We ran bond-order (force field) on zinc-blende GaAs (space group F-43m) (+1.2% uniaxial strain along [110]) and found that its strain energy per atom is 1.087 meV/atom and its uniaxial stress (+ tensile, − compressive) is 1.279 GPa.

We ran PET-OMAD-S (machine-learned potential) on zinc-blende InSb (space group F-43m) and found that its Poisson's ratio from the Hill-averaged bulk and shear moduli is 0.292, its isotropic aggregate V_P is 3.751 km/s, its transverse wave speed c_T in a polycrystalline solid is 2.032 km/s and its Θ_D (elastic) is 207.2 K. In the lab, it shows a Poisson's ratio of 0.298 (isotropic average of measured elastic constants), a longitudinal speed of sound of 3.4 km/s, a transverse speed of sound of 1.91 km/s (293 K) and a Debye temperature of 200 K (zincblende, 0 K).

When Sc2GaN3 (space group I4/mmm) is calculated with SevenNet-l3i5+D3(BJ) (machine-learned potential), the mean atomic volume is 10.8 Å3/atom.

When rock-salt NaCl (space group Fm-3m) (under 6 GPa pressure) is calculated with DFT (PBE), the electron band mass is 0.39 mₑ.

When Al2AsSb (space group P-4m2) is calculated with DFT (PBEsol), the E_form is -0.25 eV atom⁻¹.

When half-Heusler NiScSb ((001) biaxial strain, ε = +0.75%) is calculated with PET-OMAD-S+D3(BJ) (machine-learned potential), the mean atomic volume is 17.8 Å3/atom.

When Si2P2O (space group Cmc21) is calculated with DFT (PBEsol), the compression modulus is 35 GPa.

We ran optB88-vdW on Co2RhTa (space group P4/mmm) and found that its mean atomic volume is 12.9 Å3/atom.

When InBN2 (space group P-4m2) is calculated with DFT-LDA, the min. optical phonon freq. at Γ (imag. as negative) is 248.9 cm^-1.

We ran DFT (PBEsol) on PtCu3 (space group Pm-3m) (at 1.5 GPa) (remark: doubtful) and found that its DOS within ~0.2 eV of E_F is 0.463 states/eV per atom and its mean Fermi velocity ⟨v_F⟩ is 5.169 10⁵ m/s.

We ran optB88-vdW on Al3Ru4Si (space group Im-3m) (remark: doubtful: it includes the strain energy of another functional's geometry) and found that its E_form is -0.60 eV atom⁻¹.

We ran r2SCAN meta-GGA on Ni2Ti3 (space group P-3m1) (remark: doubtful) and found that its E_form is -0.18 eV atom⁻¹.